Computed values

r²SCAN+U run on Ni17O4(AsO6)2(AsO4)4 (P2/m) finished: theoretical density = 5.76 g/cc, ΔE vs. competing phases = -7 meV atom⁻¹
r²SCANh run on CaGa4O7 (C2/c, No. 15) finished: ion-clamped dielectric constant = 3.03, minimum optical phonon frequency at q = 0 = 86 cm⁻¹, highest optical phonon frequency for q → 0 including the nonanalytic term = 849 cm⁻¹
r²SCAN run on TlAlGeSiO6 (I41/a), (001) surface finished: γ_surf = 1.07 J/m^2
r²SCAN run on LiB (Fd-3m, No. 227) finished: theoretical energy band gap = 1.54 eV
r²SCAN with independent particles and HSE06's gap, at long wavelengths run on Pb4Zr3TiO12 (Pm, No. 6), gap: HSE06, wavelength: 589, thickness: 500 finished: long-wavelength refractive index (IPA) = 2.32, static birefringence Δn (IPA) = 0.045
HSE06 run on CaLaO(O2)F (Cm) (remark: with a line 65% as strong at 356 cm⁻¹) finished: HSE06 Raman shift of the most intense line = 952 cm⁻¹
r²SCAN+rVV10 run on Hg2TaNbH2S4 (P-6m2, No. 187) finished: theoretical density = 7.51 g/cc, ΔE vs. competing phases = 23 meV atom⁻¹, cohesive energy (E_coh) = 4.14 eV per atom
r²SCAN's bands fitted to HSE06's (with spin-orbit coupling) run on Sb2TeSe2 (Pnma, No. 62), temperature: 600, bands: hse06, carriers: electrons, doping: 19 finished: electronic band gap used (HSE06 hybrid functional, spin-orbit effects included) = 1.15 eV
r²SCAN run on (30-31)-oriented BaAg4Cd surface (P-6m2, No. 187) finished: γ_surf = 0.72 J/m^2
r²SCAN+rVV10 run on K2CuV2O7 (P-421m, No. 113) finished: V/N = 16.2 Å3/atom
HSE06 run on KLi2YP2 (P-3m1, No. 164) finished: HSE06 Fermi surface complexity factor for electrons = 11.3, HSE06 conduction-band effective mass in the light-mass direction = 0.59 mₑ, maximum eigenvalue of the electron effective mass tensor at the HSE06 level = 2.73 mₑ, minimum vertical separation between the two lowest conduction bands near the CBM (HSE06) = 1.27 eV, assured HSE06 conduction-band complexity factor = 11.3, assured m*_DOS,e (HSE06) = 4.01 mₑ
r²SCAN run on MgZrN2 (I41/amd, No. 141) finished: theoretical density = 5.21 g/cc, ΔE vs. competing phases = -112 meV atom⁻¹, cohesive energy (E_coh) = 5.85 eV per atom
HSE06 run on GaSb, temperature: 300 finished: lattice thermal conductivity (LTC) along the highest-LTC direction, HSE06-BTE, 300 K = 39.16 W/mK, Tr(κL)/3 of the isotope-pure crystal at 300 K from the phonon Boltzmann equation with HSE06 = 40.11 W/mK, fractional four-phonon scattering rate Γ4/Γ_tot of heat-carrying phonons at 300 K from the HSE06 Boltzmann transport equation (BTE) = 20.2 %, κ-weighted median phonon MFP (HSE06, BTE, 300 K) = 670.6 nm, lattice contribution to the a-axis thermal conductivity at 300 K (HSE06 + BTE) = 39.16 W/mK, b-axis lattice thermal conductivity at 300 K (HSE06, phonon BTE) = 39.16 W/mK; vs experimental value: thermal conductivity = 40 W/(m K) (300 K)
r²SCAN run on BaCaMgCd6P6 (P312, No. 149) finished: theoretical energy band gap = 0.65 eV
r²SCAN run on alpha-PbO2-type GeO2, temperature: 300, grain: 20 finished: c-axis lattice thermal conductivity at 300 K from the Boltzmann transport equation with r2SCAN = 31.23 W/mK; vs experimental value: GeO2 (P42/mnm): thermal conductivity = 52.9 W/(m K) (film, 1100 nm, along c, 300 K, time-domain thermoreflectance)
r²SCAN run on KNa9In2O8 (Pnma, No. 62) finished: V/N = 14.7 Å3/atom